First-principles data

- trigonal CaScCu$_{2}$Pb$_{2}$ (P-3m1), +1.5% equibiaxial strain in (0001), other strain components zero: HSE06 lowest optical phonon at the zone centre (negative if imaginary) 54.59 cm⁻¹
- Zr2TiZn (P42/mmc): r2SCAN resistivity from phonons at 300 K (in the basal plane) 50.38 μΩ cm, resistivity from phonons at 300 K (along c) 60.55 μΩ cm, electron-phonon coupling constant λ 0.572, electrons' mean free path at 300 K 3.721 nm
- hexagonal SrIn$_{5}$ (P6/mmm), +3.38% shear deformation between [11-20] and [0001]: PET-MAD-S 1.6 (machine-learned potential) lowest optical phonon at the zone centre (negative if imaginary) 45.96 cm⁻¹
- orthorhombic tin selenide (Pnma), +4.5% shear deformation between [010] and [100]: optB88-vdW (remark: doubtful: the k-points may have missed a band edge, or a crossing of bands) theoretical band gap 0.77 eV; vs observed: unstrained SnSe (orthorhombic (GeS-type, Pnma)): band gap 0.99 eV (single crystal, 20 K, x-polarised optical absorption)